Calculated properties

| Formula | Symmetry | measured | Functional | V/N [Å3/atom] |
|---|---|---|---|---|
| YB4 | P4/mbm | volume 10.16 Å³/atom (diffraction) | r2SCAN+D3 | 10.0 |
| Tl4PbTe3 | I4/mcm | volume 31.96 Å³/atom (diffraction) | OFR2 | 31.8 |